Within r²SCAN+rVV10 with HSE06 band edges, a C-on-O substitution (CO) in Te2O3F2 (P-1) (site 2i at 0.01 0.87 0.7) (remark: further charges may be stable) is found to have an E(+3/+4) - E_VBM of 1.55 eV, an E_CBM - E(+3/+4) of 3.11 eV, an E(+2/+3) - E_VBM of 1.62 eV, an E_CBM - E(+2/+3) of 3.04 eV, an E(−2/+2) - E_VBM of 2.62 eV and an E_CBM - E(−2/+2) of 2.04 eV.
Within HSE06, the (100) Y2CuO4 surface (Cmce) (outermost layer a half layer of CuO2, subsurface Y, from the bulk band edges) is found to have an electron affinity (EA) of 4.02 eV.
Within r²SCAN with HSE06 band edges, an Ag-on-Hg antisite (AgHg) in Ag2HgSiS4 (Pmn2_1) is found to have an acceptor ionization energy (−1/0) of 0.07 eV and an E_CBM - E(−1/0) of 1.58 eV.
A Ni-on-Ag substitution (NiAg) in BaAgSF (P4/nmm) (in the growth that favours it most) was studied in r²SCAN with HSE06 band edges (remark: further charges may be stable), where its formation energy with the Fermi level at midgap equals 0.76 eV.
Within HSE06, the (110) AgBiZrS4 surface (Imma) (outermost layer a half layer of Ag, subsurface S, from the bulk band edges) is found to have an electron affinity (EA) of 4.31 eV.
Within r²SCAN+rVV10, C12H12Eu2O16 (P-1) is found to have an E_exf per unit area of 30.0 meV/Å^2, a per-atom exfoliation energy of 39 meV/atom, an exfoliation energy of the unrelaxed monolayer of 39.3 meV/Å^2 and an ionisation energy I of the free-standing layer of 6.49 eV.
Within r2SCAN, Ar diffusing interstitially in anatase TiO2 (q = 0) (remark: this method missed its lab check) is found to have an E_mig for diffusion in three dimensions of 0.58 eV.
A F-on-Te substitution (FTe) in BaYCuTe3 (Cmcm) (site 8f at 0 0.36 0.56, in the growth that favours it most) was studied in r²SCAN+rVV10 with HSE06 band edges, where its formation energy with the Fermi level at midgap equals 1.83 eV.
Within r2SCAN, the (110) pyrite-type ZnSe2 surface (outermost layer Se, subsurface Zn (out of Zn2Se2) and Se, from the bulk band edges) is found to have an electron affinity (EA) of 4.22 eV.
A Mg-on-Li substitution (MgLi) in Li7TaO6 (R3) (site 3a at 0 0 0) was studied in r²SCAN with HSE06 band edges (remark: further charges may be stable), where its zero-phonon energy for hole capture at a centre of charge 0 equals 4.69 eV, its relaxation energy for hole capture in charge state 0 equals 1.15 eV, its ⟨ħω⟩ (h⁺ capture, initial q = 0) equals 85 meV, its HR factor S, lower limit (h⁺ capture, charge state 0) equals 13.5, its classical nonradiative hole-trapping barrier (defect charge 0 before capture) equals 2.73 eV and its photoluminescence peak energy for radiative recombination of a valence-band hole with the defect in charge state 0 equals 3.54 eV.
Within HSE06, Zn vacancy in MgZn2Te3 (Cc) (site 4a at 0.0 0.25 0.5) is found to have an E(−2/−1) - E_VBM of 0.77 eV and an E_CBM - E(−2/−1) of 1.82 eV.
Within r2SCAN, Ba at infinite dilution in MgZr5N6 (C2/m) (remark: it replaces Mg) is found to have an enthalpy of solution at saturation of 3.79 eV and a ΔV on adding the solute of 18.3 Å³ per solute atom.
Ge at infinite dilution in Ru9Zn7Sb8 (Fm-3m) was studied in r2SCAN (remark: it replaces Zn; with a chemical potential of -0.28 eV for the replaced atom), where its solution enthalpy referenced to the pure solute element equals -0.81 eV.
An As-on-S substitution (AsS) in NbS4 (C2/c) (site 8f at 0.25 0.44 0.56, in the growth that favours it most) was studied in r²SCAN+rVV10 with HSE06 band edges, where its formation energy with the Fermi level at midgap equals 1.30 eV.
Within r2SCAN, PtPb (P6_3/mmc) is found to have a ΔH_f of -0.31 eV per atom. When it is measured, the formation enthalpy is -69.39 kJ/mol (high-temperature direct synthesis calorimetry).
the (001) Ti3Sn5S12 surface (Pm) (outermost layer S, subsurface Sn, from the bulk band edges) was studied in r²SCAN+rVV10, where its E_vac − E_VBM equals 5.45 eV.
the (010) ordered Mg0.5Cd0.5Te surface (Pmc2_1) (outermost layer MgTe, subsurface CdTe, from the bulk band edges) was studied in r²SCAN+rVV10, where its electron affinity (EA) equals 3.76 eV.
A Mg-on-Y substitution (MgY) in YCuSe2 (C2/m) was studied in r²SCAN with HSE06 band edges, where its acceptor ionization energy (−1/0) equals 0.04 eV and its E_CBM - E(−1/0) equals 1.93 eV.
Within HSE06, a H interstitial paired with a vacancy on the F sublattice (H_i–V_F) in alpha-CaF2 is found to have a binding energy E_b (Fermi level at the host's own trapped hole's level, positive if bound) of -0.24 eV and a binding energy E_b (E_F at midgap, positive if bound) of -0.24 eV.
A Ta-on-W substitution paired with a C-on-S substitution (TaW–CS) in 2H-WS2 was studied in HSE06, where its net spin magnetic moment m_s at defect charge -1 equals 0 Bohr magnetons and its net spin magnetic moment m_s at defect charge -2 equals 1 Bohr magnetons.
Within r2SCAN, the (101) ScPtSi surface (Pnma) (outermost layer Sc2PtSi, subsurface Pt) is found to have a half the trace of the surface stress tensor (tensile positive) of 0.3 N/m.
Within r2SCAN, the (100) surface of Ni2ZnGe (Fm-3m) (ending in 2 Ni over ZnGe) is found to have a vacuum work function of 4.70 eV.
Interstitial Ag (Ag_i) in Ag3TaS4 (P-43m) was studied in r²SCAN+rVV10 with HSE06 band edges (remark: further charges may be stable), where its unpaired electron number in the q = +1 state equals 0.00 and its unpaired electron number in the q = 0 state equals 1.
As on Se's site in Al2Se3 (Cc) (site 4a at 0.36 0.41 0.12) was studied in HSE06 (remark: further charges may be stable), where its acceptor ionization energy (−1/0) equals 0.74 eV and its E_CBM - E(−1/0) equals 2.15 eV.